Computed values

## cubic La₈GaAl₇O₂₄ (Pm3̄m)
DFT-r2SCAN results
remark: has imaginary modes; without LO-TO splitting
highest-frequency Γ mode without LO–TO splitting: 797 cm^-1

## monoclinic Gd(OH)₂Cl (P2₁/m)
DFT-r2SCAN results
rms atomic displacement of gadolinium per Cartesian direction at 298 K: 0.083 angstrom
rms atomic displacement of oxygen per Cartesian direction at 298 K: 0.093 angstrom
rms atomic displacement of hydrogen per Cartesian direction at 298 K: 0.166 angstrom
rms atomic displacement of chlorine per Cartesian direction at 298 K: 0.112 angstrom

## orthorhombic Gd₂WO₆ (P2₁2₁2₁)
DFT-r2SCAN results
mean Gd on-site force constant: 209 N/m
mean W on-site force constant: 635 N/m
mean O on-site force constant: 214 N/m

## monoclinic BaAl₂Si₂O₈ (C2/c), temp. 300 K
DFT-r2SCAN results
median mean free path Λ of thermal energy carriers: 7.2 nm
median group velocity of heat-carrying phonons: 2.4 km/s
median heat-carrier lifetime: 3.7 ps

## orthorhombic MnGa₂WO₈ (Cmmm)
r²SCAN+U results
root-mean-square displacement of manganese atoms along a at 298 K: 0.050 angstrom
√⟨u_b²⟩ of Mn at 298 K: 0.066 angstrom
square root of the c-axis mean-square displacement (MSD) of Mn at 298 K: 0.052 angstrom
root-mean-square displacement of gallium atoms along a at 298 K: 0.059 angstrom
√⟨u_b²⟩ of Ga at 298 K: 0.097 angstrom
square root of the c-axis mean-square displacement (MSD) of Ga at 298 K: 0.051 angstrom

## rhombohedral CaLaBiTe (R3m)
r²SCAN+SOC results
remark: The undoped crystal's own electrons and holes change the coefficient by 10 μV/K or more up to 10¹⁹ per cm³ at 300 K, up to 10¹⁹ at 600 K and up to 10²⁰ at 900 K, and the second set's often at heavier doping and lower temperature too. Those values, of which some even have their sign reversed, hang on the gap, and on giving electrons and holes the same relaxation time. r2SCAN usually makes a gap too narrow. HSE06 gives these bands a gap of 0.14 eV
intrinsic electron or hole concentration at room temperature: 1.1e+18 cm⁻³
intrinsic electron or hole concentration at 600 K: 1.1e+19 cm⁻³
intrinsic electron or hole concentration at 900 K: 3.2e+19 cm⁻³

## triclinic Ba₂Te₃ (P1̄), free holes
r²SCAN+SOC results
remark: The undoped crystal's own electrons and holes change the coefficient by 10 μV/K or more up to 10¹⁸ per cm³ at 900 K, and the second set's often at heavier doping and lower temperature too. Those values hang on the gap, and on giving electrons and holes the same relaxation time. r2SCAN usually makes a gap too narrow. HSE06 gives these bands a gap of 1.41 eV
peak relaxation-time-normalized power factor at room temperature: 15 ×10¹⁰ W/(m K² s)
peak relaxation-time-normalized power factor at 600 K: 34 ×10¹⁰ W/(m K² s)
peak relaxation-time-normalized power factor at 900 K: 49 ×10¹⁰ W/(m K² s)

## chalcopyrite NaPN₂, temp. 300 K
DFT-r2SCAN results
median mean free path Λ of thermal energy carriers: 59 nm
median group velocity of heat-carrying phonons: 5.0 km/s
median heat-carrier lifetime: 11 ps

## W3MoTe6Se2 (P3m1)
HSE06+SOC results
intrinsic a-axis conductivity normalised by the relaxation time τ at room temperature: 0.0088 ×10¹⁸ per Ω m s
intrinsic a-axis conductivity normalised by the relaxation time τ at 600 K: 0.35 ×10¹⁸ per Ω m s
intrinsic a-axis conductivity normalised by the relaxation time τ at 900 K: 1.4 ×10¹⁸ per Ω m s

## monoclinic BaVO₂(AsO₄) (P2₁/c)
DFT-r2SCAN results
static k value: 13.0

## cubic CaLu₂O₄ (Fd3̄m)
DFT-r2SCAN results
static k value: 12.9

## monoclinic V₃Sb₂ (C2/m)
DFT-r2SCAN results
dω/dP of the highest-frequency phonon: 5.4 cm-1/GPa
Grüneisen parameter γi of the highest-wavenumber mode: 1.18
smallest Gruneisen parameter of phonon modes at 50 cm-1 and above: -0.6
K: 61 GPa

## orthorhombic Gd₃OsO₇ (Amm2)
r²SCAN and HSE06 results
elastic tensor component C11: 304 GPa
elastic tensor component C12: 125 GPa
elastic tensor component C13: 75.8 GPa
elastic tensor component C22: 278 GPa
elastic tensor component C23: 86.9 GPa
elastic tensor component C33: 109 GPa

## rhombohedral Zn₃BeS₄ (R3m), n-type carriers
HSE06+SOC results
maximum power factor divided by relaxation time at room temperature with a Seebeck coefficient magnitude of at least 100 μV/K: 2.0 ×10¹⁰ W/(m K² s)
maximum power factor divided by relaxation time at 600 K with a Seebeck coefficient magnitude of at least 100 μV/K: 23 ×10¹⁰ W/(m K² s)

## B1 LaP
r²SCAN+rVV10 results
F_vib(50 K): 30 meV/atom
F_vib(100 K): 26 meV/atom
F_vib(200 K): 7 meV/atom
F_vib(298 K): -22 meV/atom
F_vib(600 K): -157 meV/atom
F_vib(1000 K): -395 meV/atom

## CaMg2MoN4 (Pmn21)
DFT-r2SCAN results
remark: signs depend on the cell's orientation
ionic contribution to the electro-optic coefficient r13: -0.31 pm/V
ionic contribution to the electro-optic coefficient r51: -0.06 pm/V
ionic contribution to the electro-optic coefficient r33: -0.03 pm/V
ionic contribution to the electro-optic coefficient r23: 0.00 pm/V
ionic contribution to the electro-optic coefficient r42: 0.06 pm/V

## Na(C2H5O2N)(NO3) (Cc)
DFT-r2SCAN results
frequency ω of the strongest infrared-active mode: 2957 cm^-1
intensity of the strongest infrared line: 1745 km/mol
ΣI_IR: 8233 km/mol
highest infrared-active longitudinal optical mode frequency: 3428 cm^-1

## LN-type ZnTiO₃
DFT-r2SCAN results
percent a-axis strain at 1% volumetric strain: 0.26
linear strain along c (%) per 1% increase in volume: 0.47

## tetragonal SrTiO₃ (P4mm), n-type carriers
r²SCAN+SOC results
Seebeck coefficient S at room temperature and doping concentration 1e+18 cm⁻³: -522 μV K⁻¹
Seebeck coefficient S at room temperature and doping concentration 1e+19 cm⁻³: -327 μV K⁻¹
Seebeck coefficient S at room temperature and doping concentration 1e+20 cm⁻³: -161 μV K⁻¹
Seebeck coefficient S at room temperature and doping concentration 1e+21 cm⁻³: -79 μV K⁻¹

## rhombohedral HfP₂S₆ (R3)
r²SCAN and r²SCAN+rVV10 results
static k value: 8.9

## cubic Ge(SeO₃)₂ (Pa3̄)
DFT-HSE06 results
high-frequency dielectric constant ε∞: 3.37
refraction index: 1.84
double refraction: 0.000
reflectance in the transparent region below the gap: 0.087
optical polarizability: 12.5 Å³ per formula unit

## K2Mg(SeO3)2 (R-3m)
DFT-r2SCAN results
F_vib(50 K): 60 meV/atom
F_vib(100 K): 57 meV/atom
F_vib(200 K): 45 meV/atom
F_vib(298 K): 24 meV/atom
F_vib(600 K): -78 meV/atom
F_vib(1000 K): -268 meV/atom

## tetragonal K₂HgSnSe₄ (I4̄2m)
r²SCAN+rVV10 results
cell volume per atom: 28.0 Å3/atom
lab value: volume = 28.27 Å³/atom (diffraction)

## hexagonal Mo₂Te₃Se (P6̄m2), temp. 300 K
r²SCAN+rVV10 results
a-axis lattice thermal conductivity: 30 W m-1 K-1
b-direction phonon thermal conductivity kph: 30 W m-1 K-1
lattice thermal conductivity along [001]: 1.3 W m-1 K-1